Computed values

Q: What does MACE-MPA-0+D3(BJ) (machine-learned potential) give for TiZrSrBaO6 (space group Pmmm)?
A: The cell volume per atom is 13.6 Å3/atom.

Task: estimate the PET-OMAD-S+D3(BJ) (machine-learned potential) result for CdI2-type HfSe2.
Answer: cell volume per atom 22.5 Å3/atom

Q: What does PET-OMat-S (machine-learned potential) give for hexagonal WO3 (space group P6/mmm)?
A: The cell volume per atom is 15.7 Å3/atom.
Measurements on WO3 (P6/mmm) find a volume of 14.99 Å³/atom (diffraction).

Task: estimate the DFT-PBEsol result for SiO2 (space group P6222).
Answer: cell volume per atom 13.8 Å3/atom
When it is measured, the volume is 13.23 Å³/atom (diffraction).

Task: estimate the MACE-MPA-0 (machine-learned potential) result for WGeSi (space group Ibam).
Answer: cell volume per atom 14.4 Å3/atom

Q: What does DFT (LDA) give for FeAgAs (space group P4/nmm)?
A: The cell volume per atom is 14.4 Å3/atom.

Q: What does DFT-PBEsol give for Sn (space group Cmcm)?
A: The cell volume per atom is 34.9 Å3/atom.
In the lab, Sn (I41/amd) shows a volume of 27.05 Å³/atom (diffraction).

Task: estimate the PBE+D3(BJ) result for 2H-PbI2 (space group P-3m1).
Answer: cell volume per atom 41.8 Å3/atom
In the lab, PbI2 (P-3m1) shows a volume of 41.79 Å³/atom (diffraction).

Task: estimate the DFT-r2SCAN result for TaSiC2 (space group R3m).
Answer: cell volume per atom 12.3 Å3/atom

Q: What does DFT-PBE give for ZnMg3Te4 (space group P63mc)?
A: The cell volume per atom is 33.2 Å3/atom.

Task: estimate the MACE-MPA-0 (machine-learned potential) result for Nb4Zr2CaSrO16 (space group C2).
Answer: cell volume per atom 12.6 Å3/atom

Task: estimate the DFT-PBE result for Sn2Li5 (space group R-3m).
Answer: cell volume per atom 18.1 Å3/atom
Measurements on it find a volume of 18.37 Å³/atom (diffraction).